cubic Laves phase LuAl2 (Fd-3m): calculated and measured properties

Band gap
- calculated, PBEsol+D3(BJ): 0.00 eV
- calculated, r2SCAN+rVV10: 0.00 eV
- calculated, DFT-r2SCAN: 0.00 eV
- calculated, PW91: 0.00 eV
- calculated, revPBE: 0.00 eV
- calculated, rSCAN: 0.00 eV
- calculated, DFT-PBEsol: 0.00 eV
- calculated, DFT (LDA): 0.00 eV
- calculated, revTPSS: 0.00 eV
- calculated, PBE+SOC: 0.00 eV
- calculated, PBEsol+SOC: 0.00 eV
- calculated, WC: 0.00 eV
- calculated, AM05: 0.00 eV
- calculated, DFT-PBE: 0.00 eV
- lab: 0 eV (a metal, no gap)

Debye temperature
- calculated, DFT-PBEsol: 391 K
- calculated, DFT-PBE: 377.3 K
- calculated, PET-OMAD-S (machine-learned potential): 363.1 K
- calculated, DFT-r2SCAN: 403.7 K
- calculated, SevenNet-l3i5 (machine-learned potential): 295.9 K
- calculated, rev-vdW-DF2: 380.2 K
- calculated, PBEsol+D3(BJ): 408.2 K
- calculated, PET-OMat-S (machine-learned potential): 380.5 K
- lab: 384 K (calorimetric, low-temperature heat capacity)
- lab: 269 K (MgCu2 type, from Bloch-Grüneisen fit to resistivity, Bloch-Grüneisen resistivity fit)